Q: What does DFT-PBEsol give for Ge substituting for N (next to 3 Ga and 1 In) in InGa3Al2N6 (space group P3m1) (1 in 18)?
A: The calculated maximum gap around the Fermi energy is 0.543 eV and the calculated gap between the highest occupied and lowest unoccupied levels is 0.000 eV.

Q: What does DFT-PBEsol give for ZrPtSi2 (space group #26)?
A: The electronic density of states near the Fermi level (within about 0.4 eV) is 0.468 states/eV per atom.

Experimentally, WS2 (P63/mmc) has a volume of 17.68 Å³/atom (diffraction).
Task: estimate the rev-vdW-DF2 result for 2H-WS2.
Answer: average volume per atom 18.0 Å3/atom

Measurements on KYS2 (R-3m) find a band gap of 4.01 eV (doped, band edge in photoluminescence excitation).
Task: estimate the revPBE result for the (11-20) surface of KYS2 (space group R-3m) (6.1 Å film).
Answer: calculated bandgap 1.87 eV

Task: estimate the LAK result for a 2D sheet of ordered Hf0.5Zr0.5SeS.
Answer: ionization potential 6.11 eV

Task: estimate the DFT-PBEsol result for MoPt2Si3 (space group Pmc21).
Answer: electronic density of states near the Fermi level (within about 0.4 eV) 0.220 states/eV per atom

Task: estimate the DFT-r2SCAN result for Mo substituting for V in rock-salt VO (space group Fm-3m) (1 in 16).
Answer: electronic density of states near the Fermi level (within about 0.4 eV) 0.117 states/eV per atom, near-E_F spin polarization -52.02 %, total magnetic moment per cell 0.994 μB and maximum spin magnetic moment on a single atom 2.433 μB

Q: What does LDA (VWN) give for the (10-11) surface of LaAu2 (space group #191) (5.4 Å slab) (remark: doubtful: it includes the strain energy of another functional's geometry)?
A: The surface energy is 0.94 J/m2.

Task: estimate the DFT-PBE result for a (0001) film of Co (about 10 Å thick, with Cu for the outermost Co).
Answer: average nearest-neighbor distance ⟨d_NN⟩ 2.478 angstrom, distance between the outermost atomic planes 8.283 angstrom and shortest interatomic distance between a substituted site and the remainder of the film 2.570 angstrom

In experiments on ZnFe2O4 (Fd-3m), the ordered moment is 4 μB (spinel, for Fe, extrapolated to 0 K).
Q: What does DFT-PBEsol give for franklinite (ZnFe2O4) (remark: not the ground state; doubtful)?
A: The electronic density of states near the Fermi level (within about 0.4 eV) is 0.998 states/eV per atom and the maximum spin magnetic moment on a single atom is 3.312 μB.

Task: estimate the vdW-DF-cx result for substitutional Pt (Pt_Au) in hcp Au (site fraction 1/36) (remark: doubtful: it includes the strain energy of another functional's geometry).
Answer: substitutional energy 0.07 eV

Task: estimate the MACE-MPA-0 (machine-learned potential) result for ZnIn3Al6 (space group #1).
Answer: incompressibility 47 GPa

Task: estimate the DFT-PBEsol result for the (001) surface of Mg2ZnO3 (space group Immm) (4.5 Å film).
Answer: calculated bandgap 0.40 eV

Q: What does DFT-r2SCAN give for the (0001) surface of Mn3Sn (space group #194) (8.6 Å slab)?
A: The electronic density of states near the Fermi level (within about 0.2 eV) is 0.814 states/eV per atom, the near-E_F spin polarization is -44.06 % and the maximum spin magnetic moment on a single atom is 3.705 μB.

Q: What does DFT (LDA) give for 1T-NbSe2 (space group P-3m1)?
A: The electronic density of states near the Fermi level (within about 0.2 eV) is 0.551 states/eV per atom and the mean carrier speed at the Fermi energy is 5.120 10⁵ m/s.

Q: What does DFT (LDA) give for a neutral Bi vacancy (site 1 of 3) in a sheet of Bi3SbTe6 (20-atom cell, from the pure elements) (remark: doubtful: it includes the strain energy of another functional's geometry)?
A: The E_f is 2.22 eV.

Task: estimate the r²SCAN+D3(BJ) result for a neutral O vacancy (3-fold site) in Ag2O3 (space group Fdd2) (30-atom cell, Ag-rich) (remark: doubtful: it includes the strain energy of another functional's geometry).
Answer: E_f 1.35 eV

Q: What does DFT-r2SCAN give for a 2D sheet of InCr2FeO4Cl4 (remark: not the ground state)?
A: The net spin moment is 0.92 μ_B/atom.

Q: What does r²SCAN+D3(BJ) give for a 2D sheet of CdCl2 (space group #166) (2-layer)?
A: The average nearest-neighbor distance ⟨d_NN⟩ is 2.643 angstrom, the distance between the outermost atomic planes is 8.785 angstrom and the average interlayer spacing is 5.887 angstrom.

Task: estimate the DFT-r2SCAN result for ZrHf2GeO8 (space group #25) (remark: doubtful).
Answer: formation energy -3.16 eV/atom

Task: estimate the DFT-PBEsol result for the (100) surface of ScTaB2 (space group Pmn21) (4.7 Å film).
Answer: WF 3.70 eV

Q: What does DFT (LDA) give for dhcp Al (space group P63/mmc)?
A: The electronic density of states near the Fermi level (within about 0.2 eV) is 0.423 states/eV per atom and the mean carrier speed at the Fermi energy is 12.56 10⁵ m/s.

Q: What does Tersoff (force field) give for the (10-10) surface of wurtzite GaN (11.2 Å slab)?
A: The surface energy is 1.83 J/m2.

Task: estimate the HSE06@PBE result for the (110) surface of Cd3Se2Te (space group Cmc21) (8.7 Å film).
Answer: electron affinity (EA) 3.93 eV

As measured, GaS (2H hexagonal, P63/mmc) has a band gap of 2.7 eV (few layers, 5 layers, spectroscopic imaging ellipsometry).
Task: estimate the DFT-r2SCAN result for a 2D sheet of hexagonal GaS (3-layer).
Answer: calculated bandgap 2.18 eV

Q: What does PBE+D3(BJ) give for a sheet of Sn3GeSSe7 (space group Pm) (2 layers) (remark: doubtful)?
A: The ionization potential is 5.86 eV.

Task: estimate the DFT-PBE result for a sheet of 6R-TaS2 (space group R3m) (1 layer).
Answer: electronic density of states near the Fermi level (within about 0.2 eV) 0.751 states/eV per atom

Task: estimate the DFT-r2SCAN result for the (0 0 1) surface of orthorhombic CaCl2 (space group #58) (10.3 Å slab).
Answer: average nearest-neighbor distance ⟨d_NN⟩ 2.668 angstrom, slab thickness d between the centres of the outermost atoms 8.462 angstrom and separation of the closest pair of atoms 2.633 angstrom

Task: estimate the DFT-r2SCAN result for the (11-20) surface of ordered Zr0.5Ti0.5N (space group #166) (7.8 Å slab).
Answer: surface energy 2.74 J/m2

Q: What does SevenNet-0+D3(BJ) (machine-learned potential) give for P substituting for S (site 1 of 2) in 4H-SnS2 (space group P63mc) (1 in 16)?
A: The substitutional energy is 1.29 eV.

Q: What does PET-OMAD-S (machine-learned potential) give for a neutral C interstitial in Ag (space group Fm-3m) (27-atom cell, from the pure elements)?
A: The E_f is 4.10 eV.

Q: What does DFT-PBEsol give for Li3VS4 (space group #215)?
A: The formation energy is -1.08 eV/atom.